First-principles data

PBE predicts that GeSiO4 (Cmmm) has a lattice parameter a of 6.129 angstrom, a b lattice parameter of 6.203 angstrom, a lattice constant c of 2.798 angstrom, a density ρ of 5.142 g/cm3, an average nearest-neighbor distance of 1.823 angstrom and a closest atom–atom distance of 1.808 angstrom.
r2SCAN predicts that the potassium copper selenide KCu4Se3 (P4/mmm) has a lattice parameter a of 3.975 angstrom and a lattice constant c of 9.847 angstrom. In experiments on it, a = 4.018, c = 9.72 Å.
PBE predicts that the yttrium tantalum carbide YTaC2 (R-3m) has a lattice parameter a of 3.302 angstrom and a lattice constant c of 16.77 angstrom.
PBEsol gives the tungsten vanadium oxide WVO4 (Cmmm) (remark: not the ground state) a lattice parameter a of 6.600 angstrom, a b lattice parameter of 6.773 angstrom, a lattice constant c of 2.784 angstrom, a density ρ of 7.973 g/cm3, an average nearest-neighbor distance of 1.937 angstrom and a closest atom–atom distance of 1.934 angstrom.